- hexagonal Ca6NiAs2 (P-62m): PET-OMat-S (machine-learned potential) (remark: without LO-TO splitting) highest phonon wavenumber at q = 0 (without LO–TO splitting) 233 cm^-1
- rhombohedral Cs2SrSe2O8 (R-3m): DFT-HSE06 theoretical electronic band gap 6.10 eV
- rhombohedral Zr3TiNb3N8 (R-3m), neutral vacancy on the zirconium sublattice, 30-site supercell, all Δμ = 0 relative to the elemental phases: DFT-HSE06 (remark: doubtful: it includes the strain energy of another functional's geometry) E_form 3.48 eV
- orthorhombic Rb2PdSe2 (Immm), barium at the rubidium position, 1 in every 16 substituted: DFT-r2SCAN (remark: doubtful) ΔE_sub -1.11 eV
- orthorhombic NbReS2Te2 (Imm2), (110)-oriented surface, 5.1 Å thin film: DFT-HSE06 (remark: doubtful) theoretical electronic band gap 0.57 eV
- Co3NiAl4 (P4/mmm), neutral Al vacancy (next to 8 Co), 32-atom cell: DFT-r2SCAN average outward breathing displacement of the defect's nearest neighbours -0.022 Å, greatest distance moved by any host atom 0.066 Å
- HfZrNb2Si2 (I4mm), (100) surface, 7.6 Å film: DFT-HSE06 electron work function 3.93 eV
- hexagonal Hg3AsS4Cl (P6_3mc): rSCAN theoretical widest band gap in the vicinity of the Fermi level 1.918 eV, theoretical E_gap (HOMO-LUMO) 1.918 eV [experiment: optical gap 2.41 eV (taken as an indirect gap, at room temperature, from a Tauc plot of absorption, on a single crystal)]
- orthorhombic Ba2ZnBi2 (Cmc2_1): LDA (VWN) theoretical electronic band gap 0.00 eV
- Ti4Ru (R-3m), (11-20) surface, 4.4 Å film: r2SCAN+SOC DOS within ~0.2 eV of EF 1.581 states/eV per atom
- Cu2Cr3TaS8 (R-3m), Cd substituting for Cr, 1 in 6: PET-OMat-S (machine-learned potential) (remark: not the ground state) ΔE_sub 1.60 eV
- trigonal In3Ga5Se4S4 (P3m1), iodine at the selenium position (site 4 of 4), 1 in every 12 substituted: HSE06+D3(BJ) (remark: doubtful: it includes the strain energy of another functional's geometry) ΔE_sub 1.74 eV